double perovskite Sr2CdWO6 [P21/c] was studied in r2SCAN+rVV10, where its cell volume per atom equals 13.5 Å³/atom.

Within DFT-r2SCAN, GaZrSe [P4/nmm] is found to have a cell volume per atom of 19.4 Å³/atom.

Th7Co4Si9 [P-6] was studied in DFT-r2SCAN, where its cell volume per atom equals 20.4 Å³/atom.

NiNbO3 [P-1] was studied in r2SCAN+rVV10, where its cell volume per atom equals 10.7 Å³/atom.

In the lab, Al8C3N4 (R-3m) shows a volume of 10.93 Å³/atom (diffraction). Al8C3N4 [R-3m] was studied in DFT-HSE06, where its cell volume per atom equals 11.0 Å³/atom.

chalcopyrite BeSiAs2 [I-42d] was studied in r2SCAN+rVV10, where its cell volume per atom equals 18.8 Å³/atom.

Within DFT-r2SCAN, Cr2CN [P-6m2] is found to have a cell volume per atom of 8.0 Å³/atom.

As measured, Ni20Zn3B6 (Fm-3m) has a volume of 10.14 Å³/atom (diffraction). Ni20Zn3B6 [Fm-3m] was studied in DFT-r2SCAN, where its cell volume per atom equals 9.7 Å³/atom.

Within DFT-r2SCAN, NiIr2ZnGaGe2 [P4/nmm] is found to have a cell volume per atom of 14.4 Å³/atom.

Within DFT-r2SCAN, Ca3SiF10 [C2/m] is found to have a cell volume per atom of 14.8 Å³/atom.

Co3NiBe4 [Im-3m] was studied in DFT-r2SCAN, where its cell volume per atom equals 8.5 Å³/atom.

SrAg2V4O12 [P4/nbm] was studied in DFT-r2SCAN, where its cell volume per atom equals 14.5 Å³/atom.

KPbBiTeO6 [P1] was studied in DFT-r2SCAN, where its cell volume per atom equals 15.9 Å³/atom.

Within HSE06+D3, CsAlTe2 [I4/mcm] is found to have a cell volume per atom of 34.4 Å³/atom.

YbMgHf2S6 [C2/m] was studied in DFT-r2SCAN, where its cell volume per atom equals 22.7 Å³/atom.

Lu2IrO6 [P42/mnm] was studied in DFT-r2SCAN, where its cell volume per atom equals 12.8 Å³/atom.